DFT results

We ran PBEsol on Sr2AuSn (Amm2) and found that its V/N is 31.6 A^3/atom.
We ran SCAN+rVV10 on PbMn2F6 (P-31m) (spins ferromagnetic) and found that its V/N is 15.1 A^3/atom.
When Ga2AlN2P (P3m1) (at 20 GPa) is calculated with PBEsol, the V/N is 12.1 A^3/atom.
When Ga6PAs5 (Cm) is calculated with GFN1-xTB (tight binding), the V/N is 23.8 A^3/atom.
Experimentally, S (Fddd) has a volume of 25.32 Å³/atom (diffraction). When S (P21/c) is calculated with r2SCAN+D3(BJ), the V/N is 25.2 A^3/atom.
We ran PET-OMat-S (machine-learned potential) on LuCoAl2 (Cmcm) and found that its V/N is 16.9 A^3/atom.
We ran PET-OMat-S (machine-learned potential) on Sc4PtNi2Ga (R-3m) and found that its V/N is 17.2 A^3/atom.
We ran PET-MAD-S 1.6 (machine-learned potential) on Rh4CuAl3 (R-3m) (+1% uniaxial strain along [1-100]) and found that its V/N is 13.2 A^3/atom.
When PtCdIn (P4/nmm) is calculated with PBEsol, the V/N is 21.4 A^3/atom.
We ran MACE-MPA-0 (machine-learned potential) on V3SnO8 (P2) (+0.75% biaxial strain in the (100) plane) and found that its V/N is 10.9 A^3/atom.
We ran PBEsol on Ta4Ir5P5 (I-4) (at 6 GPa) and found that its V/N is 17.1 A^3/atom.
When Ti5MoRh4 (P4/mmm) is calculated with PET-OMat-S (machine-learned potential), the V/N is 15.1 A^3/atom.
Experiment gives ZnS (P63mc) a volume of 19.81 Å³/atom (diffraction). When wurtzite ZnS (started as wurtzite) is calculated with LDA, the V/N is 18.7 A^3/atom.
We ran SevenNet-0+D3(BJ) (machine-learned potential) on Hf2N2Se (Immm) and found that its V/N is 17.3 A^3/atom.
When Sc2In2BN5 (R3m) is calculated with PBEsol, the V/N is 10.6 A^3/atom.
We ran rVV10 on MnFe4Co2Ni (I4/mmm) and found that its V/N is 11.7 A^3/atom.
When InGa3AsBi3 (Amm2) is calculated with r2SCAN, the V/N is 31.1 A^3/atom.
When GeIn2S4 (C2/m) is calculated with PET-MAD-S 1.6 (machine-learned potential), the V/N is 22.4 A^3/atom.
When MoCr5 (Cmmm) is calculated with PBEsol, the V/N is 11.9 A^3/atom.
We ran HSE06 on AgHg2GaTe4 (I-42m) (-1.5% biaxial strain in the (001) plane) and found that its V/N is 32.7 A^3/atom.
When Zr3Pd2PtIn3 (P-62m) is calculated with r2SCAN, the V/N is 19.6 A^3/atom.
We ran PBE+U on BaNi2Ge2O8 (P-3) and found that its V/N is 16.6 A^3/atom.
When unstrained GeBi2Te4 (R-3m) is measured, the volume is 29.61 Å³/atom (diffraction). When GeBi2Te4 (R-3m) (+1% biaxial strain in the (10-10) plane) is calculated with vdW-DF-C09, the V/N is 32.1 A^3/atom.
In the lab, Cu2ZnSiS4 (Pmn21) shows a volume of 18.26 Å³/atom (296 K, diffraction). We ran PBEsol on kesterite Cu2ZnSiS4 and found that its V/N is 17.5 A^3/atom.
We ran rVV10 on Cr2OTeI2 (Pmmn) (at 1 GPa) and found that its V/N is 23.4 A^3/atom.
We ran PBEsol on ZrGe2O6 (P-31m) and found that its V/N is 10.5 A^3/atom.
When NbW3S2Se6 (P-6m2) is calculated with rev-vdW-DF2, the V/N is 20.3 A^3/atom.
When Cd3Hg2S3Te2 (I-4m2) is calculated with PET-MAD-S 1.6 (machine-learned potential), the V/N is 29.2 A^3/atom.
When AgZn2GaO4 (I-42m) (at 16 GPa) is calculated with r2SCAN, the V/N is 11.0 A^3/atom.
We ran r2SCAN on Ti2NbHfSi4 (Pmmm) and found that its V/N is 15.5 A^3/atom.
We ran WC on PtZn7 (Fm-3m) (+1.5% biaxial strain in the (110) plane) (remark: doubtful: the k-mesh, or the interpolation on it, may be too coarse) and found that its V/N is 13.8 A^3/atom.
When Pt5CuP (P4/mmm) (-1.2% uniaxial strain along [100]) is calculated with PBEsol, the V/N is 14.5 A^3/atom.